Calculated properties

[Vashishta (force field)] ZB InP, -1% uniaxial strain parallel to [110] (remark: without LO-TO splitting): highest Γ-point phonon frequency = 324 cm^-1 [measured: unstrained InP (zincblende, F-43m): highest zone-centre phonon = 308.2 cm⁻¹ (4.2 K, quoted from earlier work)]
[PET-OMat-S (machine-learned potential)] ordered SnS₀.₅Se₀.₅ [P4/mmm], same cell size and shape as Cd₂SSe (remark: without LO-TO splitting): highest Γ-point phonon frequency = 145 cm^-1
[PBEsol] Ag₂La₂Si₃O₁₀ [I4/mmm] (remark: without LO-TO splitting): highest Γ-point phonon frequency = 985 cm^-1
[TPSS] wurtzite GaN [P6₃mc] (remark: without LO-TO splitting): highest Γ-point phonon frequency = 675 cm^-1 [measured: highest zone-centre phonon = 692 cm⁻¹ (300 K, inelastic x-ray scattering)]
[PET-OMat-S (machine-learned potential)] HfZr2N3 [P-3m1] (remark: without LO-TO splitting): highest Γ-point phonon frequency = 624 cm^-1
[PET-OMat-S (machine-learned potential)] K₂ZrWO₆ [P4/mmm] (remark: without LO-TO splitting): highest Γ-point phonon frequency = 778 cm^-1
[PBE] Cr₂Br₅ [C2/c] (remark: without LO-TO splitting): highest Γ-point phonon frequency = 251 cm^-1
[MACE-MPA-0 (machine-learned potential)] ZrSiGe2 [P3m1] (remark: without LO-TO splitting): highest Γ-point phonon frequency = 332 cm^-1
[PET-OMat-S (machine-learned potential)] In₂GaAlSb₄ [Cm] (remark: without LO-TO splitting): highest Γ-point phonon frequency = 283 cm^-1
[GFN1-xTB (tight binding)] B₃N₂As [C2/m] (remark: without LO-TO splitting): highest Γ-point phonon frequency = 1274 cm^-1
[SevenNet-l3i5 (machine-learned potential)] Ir2PtPdSi4 [Pm] (remark: without LO-TO splitting): highest Γ-point phonon frequency = 394 cm^-1
[PBEsol] ordered Sn₀.₅Si₀.₅O₂ [Cmmm], -0.8% uniaxial strain parallel to [100] (remark: without LO-TO splitting): highest Γ-point phonon frequency = 834 cm^-1
[PET-OMat-S (machine-learned potential)] Mg₂Re₂O₇ [Fd3̄m] (remark: without LO-TO splitting): highest Γ-point phonon frequency = 738 cm^-1
[r2SCAN] ordered Si₀.₅Ge₀.₅ [I4̄m2] (remark: without LO-TO splitting): highest Γ-point phonon frequency = 479 cm^-1 [measured: Si0.5Ge0.5 (diamond-type random alloy, Fd-3m): highest zone-centre phonon = 490 cm⁻¹ (film, 300 K, Raman scattering)]
[vdW-DF-cx] rock salt ZrN [Fm3̄m], (001) in-plane biaxial strain of +2% (remark: without LO-TO splitting): highest Γ-point phonon frequency = 515 cm^-1
[MACE-MPA-0 (machine-learned potential)] ZrNb₃O₈ [C222] (remark: without LO-TO splitting): highest Γ-point phonon frequency = 571 cm^-1
[MACE-MPA-0 (machine-learned potential)] PtGe₃Se₃Te [P4/mmm] (remark: without LO-TO splitting): highest Γ-point phonon frequency = 133 cm^-1
[PBE] B2 NiAl [Pm3̄m], (001) in-plane biaxial strain of +0.5% (remark: without LO-TO splitting): highest Γ-point phonon frequency = 289 cm^-1
[PET-OMat-S (machine-learned potential)] marcasite-type RuSb2 [Pnnm], -0.75% biaxial strain in the (100) plane (remark: without LO-TO splitting): highest Γ-point phonon frequency = 241 cm^-1
[r2SCAN] Sr₃V₂O₈ [R3̄m], +1.2% uniaxial strain parallel to [0001] (remark: without LO-TO splitting): highest Γ-point phonon frequency = 890 cm^-1
[PBE] GaS, sheet, +6% uniaxial strain in its plane, at right angles to a shortest lattice vector, other dimensions held (remark: without LO-TO splitting): highest Γ-point phonon frequency = 337 cm^-1
[PBEsol] Pb2ZrTiO6 [Amm2] (remark: without LO-TO splitting): highest Γ-point phonon frequency = 717 cm^-1
[WC] hexagonal close-packed Rh (remark: without LO-TO splitting): highest Γ-point phonon frequency = 245 cm^-1
[PBE+D3] BiSbSe₃ [R3m] (remark: without LO-TO splitting): highest Γ-point phonon frequency = 193 cm^-1